Calculated properties

At the Ziman's formula (on r2SCAN's electron-phonon coupling, with PBEsol's spin-orbit correction) level, Hf₂PSe₂ (space group R-3m, No. 166) shows a relative increase in electron-phonon resistivity with temperature at 300 K in r²SCAN (spin-orbit correction included, if any) of 0.354 % per K.
At the r2SCAN+rVV10 level, BaMgBi₂ (space group I4/mmm, No. 139) shows an atomic volume of 34.0 A^3/atom.
According to r2SCAN, Zr₄CN (space group Imma, No. 74) has a mass density of 6.42 g/cc, a signed distance to the hull of all other phases (positive above) of 41 meV atom⁻¹, an E_coh of 6.88 eV/atom and a DOS(EF) of 0.41 per eV per atom.
At the r2SCAN level, Sc₃SiN₂(20-21) (space group P6₃/mmc, No. 194) shows a surface energy γ of 1.53 J m-2.
According to a fit to the RPA's screening (on r2SCAN's bands), Al₂GeTe (space group I-42d, No. 122) has a screening parameter of 1.14 Å⁻¹.
According to r2SCANh, Hg₂WO₄ (mercurous tungstate) (space group C2/c, No. 15) has an electronic dielectric constant of 5.29, a minimum optical phonon frequency at q = 0 of 45 cm⁻¹ and a highest Γ-point phonon frequency including LO–TO splitting of 939 cm⁻¹.
At the Boltzmann equation in the hybrid HSE06 level, wurtsalt ZnZrN₂ (space group P3m1, No. 156) (temperature: 300) shows an average lattice thermal conductivity at 300 K from the Boltzmann transport equation (HSE06) of 9.27 W/mK, a smallest eigenvalue of κ_lat (HSE06, phonon BTE, T = 300 K) of 8.87 W/mK, a ratio of κL along the most conductive direction to that along the least conductive at 300 K (Boltzmann transport, HSE06) of 1.07, a mode-averaged relative phonon linewidth ⟨Γ/ω⟩ (HSE06 + BTE, 300 K) of 3.00 % and a HSE06 BTE fraction of phonon thermal conductivity arising from intermode tunneling at 300 K of 2.00 %.
According to r2SCAN+U, monoclinic cupric oxide has an elastic shear modulus of 29 GPa and an E of 80 GPa. Measurements on it find a shear modulus of 47 GPa (polycrystal, measured elastic data extrapolated to full density) and a Young's modulus of 125 GPa (polycrystal, measured elastic data extrapolated to full density).
At the r2SCAN level, ordered Ta₀.₆Nb₀.₄(107) (space group I4/mmm, No. 139) shows a work function of 4.35 eV.
At the a constant relaxation time in r2SCAN with spin-orbit coupling level, orthorhombic iron disilicide (temperature: 600, doping: 19) shows a CRTA Seebeck coefficient α at 600 K for 10¹⁹ cm⁻³ electron doping of -620 uV/K and a p-type Seebeck coefficient S (10¹⁹ cm⁻³, 600 K, CRTA) of 431 uV/K.
According to r2SCAN+rVV10, Cu2BeGeTe4 (space group I-4) has a mass density of 5.90 g/cc, a signed distance to the hull of all other phases (positive above) of 10 meV atom⁻¹ and an E_coh of 3.45 eV/atom.
According to r2SCAN, K₁₂Au₅Bi (space group Immm, No. 71) has a formation energy of -0.29 eV/atom.
According to r2SCAN+rVV10, BaP4Te2 (space group Pnma) has an elastic shear modulus of 21 GPa and an E of 53 GPa.
According to HSE06, Sc₃AlO₆ (space group Ia-3, No. 206) has a computed energy gap of 4.85 eV.
At the r2SCAN+rVV10 level, LiLuW₂O₈(100) (space group P2/c, No. 13) shows a surface energy γ of 0.69 J m-2.
According to r2SCANh, Ti₃SnO₈ (space group Cmmm, No. 65) has an atomic volume of 10.7 A^3/atom.